| Crystal | Symmetry | System | expt. | Functional | Remark | Result |
|---|---|---|---|---|---|---|
| Cd7HgS4Se4 | P1 | - | - | evGW0@r2SCAN | - | calculated largest spacing between adjacent energy levels near the Fermi level 1.348 eV; calculated highest occupied to lowest unoccupied eigenvalue gap 1.348 eV |
| Na2GeS3 | P21/c | - | - | HSE06 | - | calculated largest spacing between adjacent energy levels near the Fermi level 3.657 eV; calculated highest occupied to lowest unoccupied eigenvalue gap 3.657 eV |
| ordered Ga0.2Al0.8N | Cm | - | - | r2SCAN50 | - | calculated largest spacing between adjacent energy levels near the Fermi level 7.369 eV; calculated highest occupied to lowest unoccupied eigenvalue gap 7.369 eV |
| H2PbAlO2F3 | P-1 | neutral missing F atom (v_{F}) (next to 1 Al), simulation box of 36 atoms | - | LDA | - | calculated largest spacing between adjacent energy levels near the Fermi level 3.443 eV; calculated highest occupied to lowest unoccupied eigenvalue gap 0.220 eV |
| MgCu2SiS4 | Pmn21 | Cr at the Si position (Cr_{Si}), site fraction 1/4 | undoped MgCu2SiS4 (Pmn21): band gap 3.2 eV (powder, UV/Vis/NIR diffuse reflectance) | PBEsol | doubtful | calculated largest spacing between adjacent energy levels near the Fermi level 0.603 eV |
| ordered In0.8Ga0.2N | R3m | - | In0.8Ga0.2N (alloy, P63mc): band gap 0.98 eV (film, 10 K, photoluminescence) | HSE06 | - | calculated largest spacing between adjacent energy levels near the Fermi level 0.776 eV; calculated highest occupied to lowest unoccupied eigenvalue gap 0.776 eV |
| Ca2SCl2 | R-3m | Se at the S position (Se_{S}), site fraction 1/7 | - | rev-vdW-DF2 | - | calculated largest spacing between adjacent energy levels near the Fermi level 3.532 eV; calculated highest occupied to lowest unoccupied eigenvalue gap 3.532 eV |
| GaAl2As2Sb | Imm2 | - | - | HSE06 | - | calculated largest spacing between adjacent energy levels near the Fermi level 1.775 eV; calculated highest occupied to lowest unoccupied eigenvalue gap 1.775 eV |
| Ag2S3 | Fdd2 | - | - | HLE16 | - | calculated largest spacing between adjacent energy levels near the Fermi level 2.073 eV; calculated highest occupied to lowest unoccupied eigenvalue gap 2.073 eV |
| K2YBiS4 | P2/m | - | - | HISS+SOC | - | calculated largest spacing between adjacent energy levels near the Fermi level 2.495 eV; calculated highest occupied to lowest unoccupied eigenvalue gap 2.495 eV |
| W3MoSe3Te5 | Cm | neutral missing Te atom (v_{Te}) (site 2 of 5), simulation box of 24 atoms | - | optB86b-vdW | - | calculated largest spacing between adjacent energy levels near the Fermi level 0.329 eV; calculated highest occupied to lowest unoccupied eigenvalue gap 0.329 eV |
| ilmenite-type NiTiO3 | - | Ag at the Ni position (Ag_{Ni}), site fraction 1/8 | - | DD-r2SCANH | not the ground state | calculated largest spacing between adjacent energy levels near the Fermi level 2.565 eV; calculated highest occupied to lowest unoccupied eigenvalue gap 0.000 eV; net spin magnetic moment per cell 15 μ_B; largest atomic spin magnetic moment 1.726 μ_B |